Formula & Space group & Case & experiment & Functional & Remark & Result \\
\hline
ordered Mg$_{0.75}$Cd$_{0.25}$O & Pm$\bar{3}$m, #221 & - & - & DFT-PBEsol & - & volume 10.6 Å^3/atom \\
LaBaLiTeO$_6$ & F$\bar{4}$3m, #216 & under 4 GPa pressure & - & DFT-PBE & - & average electron effective mass 0.89 m_0 \\
VInCGe & R3m, #160 & - & - & PET-OMat-S (machine-learned potential) & - & polycrystalline shear modulus in the Voigt-Reuss-Hill approximation 8.99 GPa; aggregate Young's modulus Y (VRH) 25.87 GPa; elastic stiffness constant C$_{11}$ 76.46 GPa; elastic stiffness constant C$_{12}$ 62.26 GPa; elastic stiffness constant C$_{13}$ 64.47 GPa; elastic stiffness constant C$_{33}$ 116.8 GPa \\
Ti$_2$WNbO$_8$ & P2/m, #10 & -2% biaxial strain parallel to (010) & - & DFT-PBE & - & volume 11.0 Å^3/atom \\
YIn2N3 & C2/c & - & - & DFT-r2SCAN & - & mean bond length between the In site and its 6 nearest neighbours 2.360 angstrom \\
ordered Sn$_{0.25}$Si$_{0.75}$O$_2$ & Immm, #71 & -2% biaxial strain parallel to (001) & - & DFT-PBE & - & longest O bond length in the first coordination shell 2.017 angstrom; strain perpendicular to the (001) plane 0.611 % \\
α-NaFeO2-type NaInO2 & R-3m & - & a = 3.235, c = 16.35 Å (CsCl2I type) & DFT-PBE & - & a-axis lattice constant 3.287 angstrom; c-axis lattice parameter 16.66 angstrom; mass density 5.428 g/cc; mean nearest-neighbour (NN) spacing 2.297 angstrom \\
Na2LiNi3O6 & P-1 & -1.5% biaxial strain in the (010) plane & - & PET-OMat-S (machine-learned potential) & - & volume 9.6 Å^3/atom \\
MgSn$_5$O$_6$ & P4mm, #99 & -0.8% biaxial strain parallel to (001) & - & DFT (LDA) & doubtful: the gap is so narrow that the bands may be inverted & directionally averaged hole effective mass (harmonic mean) 1.439 m_0 \\
2H-WSe$_2$ & P6$_3$/mmc, #194 & - & - & r2SCAN+rVV10 & - & lowest Γ-point phonon frequency excluding acoustic modes (imaginary reported as negative) 21.79 1/cm \\
WO$_3$ & Pm$\bar{3}$m, #221 & -1.2% uniaxial strain parallel to [111] & - & MACE-MPA-0 (machine-learned potential) & - & lowest Γ-point phonon frequency excluding acoustic modes (imaginary reported as negative) -96.86 1/cm \\
SnGaV$_6$ & Pm$\bar{3}$, #200 & FM ordering & - & DFT-PBEsol & - & magnetic moment per atom 0.21 μB per atom \\
V$_3$YB$_4$O$_{12}$ & R32, #155 & - & - & PBE+U & - & heat of formation -2.91 eV/atom \\
TiMo7 & P2/m & - & - & PET-OMAD-S (machine-learned potential) & - & polycrystalline shear modulus in the Voigt-Reuss-Hill approximation 82.73 GPa; aggregate Young's modulus Y (VRH) 222.4 GPa; Poisson's ratio (Voigt–Reuss–Hill average) 0.344; longitudinal sound velocity v$_l$ (polycrystalline) 5.970 km s⁻¹; shear sound speed (polycrystalline) 2.911 km s⁻¹; Debye temperature derived from elastic moduli 392.2 K \\
half-Heusler BiPtY & - & - & - & vdW-DF2 & - & heat of formation -1.00 eV/atom \\
Cd4Hg2S3Se3 & P3m1 & - & - & DFT-PBEsol & - & volume 26.6 Å^3/atom \\
Mn2CoNiP2 & Pmn21 & +1.5% biaxial strain in the (001) plane & - & DFT-PBEsol & - & a-axis lattice constant 3.463 angstrom; unit cell dimension b 5.862 angstrom; c-axis lattice parameter 6.548 angstrom; mass density 7.232 g/cc; mean nearest-neighbour (NN) spacing 2.215 angstrom; shortest center-to-vertex distance in the Co coordination polyhedron 2.150 angstrom \\
ordered In$_{0.5}$Ga$_{0.25}$Al$_{0.25}$N & Cm, #8 & - & - & PET-MAD-S 1.6 (machine-learned potential) & - & heat of formation -0.54 eV/atom \\
NiPtZr$_2$Si$_4$ & Pm, #6 & -2% biaxial strain parallel to (001) & - & DFT-PBE & - & volume 15.0 Å^3/atom \\
Al$_4$NiRh$_2$Co & I4mm, #107 & - & - & SevenNet-l3i5 (machine-learned potential) & - & compression modulus 177 GPa \\
Sn$_2$Pb$_3$Se$_2$Te$_3$ & I4mm, #107 & +3% uniaxial deformation along [110], cell otherwise fixed & - & DFT-PBE & - & directionally averaged hole effective mass (harmonic mean) 0.186 m_0; elastic strain energy 8.493 meV per atom; uniaxial stress (+ tensile, − compressive) 2.621 GPa \\
ordered Sc$_{0.6}$In$_{0.4}$N & R$\bar{3}$m, #166 & +1.5% biaxial strain parallel to (0001) & - & DFT-PBE & - & lowest Γ-point phonon frequency excluding acoustic modes (imaginary reported as negative) 77.16 1/cm \\
rutile TiO$_2$ & P4$_2$/mnm, #136 & +2% uniaxial strain parallel to [100] & unstrained TiO2 (rutile, P42/mnm): electronic permittivity 7.3 (square of refractive index), refractive index 2.616 (at 589 nm, lower of two principal indices) & DFT-PBEsol & - & orientationally averaged electronic relative permittivity ε$_r$,∞ 7.939; long-wavelength index of refraction (isotropic average) 2.818 \\
WNbSe$_4$ & P$\bar{6}$m2, #187 & - & - & DFT (LDA) & doubtful: it includes the strain energy of another functional's geometry & heat of formation -0.73 eV/atom \\
CoMg2 & P-3m1 & - & - & DFT-PBE & - & computed band-gap energy 0.00 eV \\
Fe$_4$ScY & F$\bar{4}$3m, #216 & -1.5% biaxial strain parallel to (001) & - & DFT-PBE & - & magnetic moment per atom 0.95 μB per atom \\
Gd2O3 & P-4m2 & - & Gd2O3 (Ia-3): band gap 5.4 eV (at an unstated temperature) & DFT-PBEsol & - & computed band-gap energy 1.20 eV \\
Co$_7$Nd$_2$C$_3$ & P6/mmm, #191 & - & - & DFT-PBE & - & heat of formation -0.03 eV/atom \\
YScHf2O7 & C2 & - & - & RPBE & doubtful & directionally averaged hole effective mass (harmonic mean) 2.071 m_0 \\
ZrP$_2$S$_6$ & Fdd2, #43 & +2.4% biaxial strain parallel to (100) & - & GLLB-SC & - & directionally averaged hole effective mass (harmonic mean) 1.706 m_0 \\
SiGe & Pmm2 & - & - & DFT-PBE & - & volume 21.9 Å^3/atom \\
ordered AlP$_{0.5}$As$_{0.5}$ & P$\bar{4}$m2, #115 & - & - & PET-OMAD-S (machine-learned potential) & without LO-TO splitting & maximum zone-center phonon frequency (no LO-TO splitting) 409 1/cm \\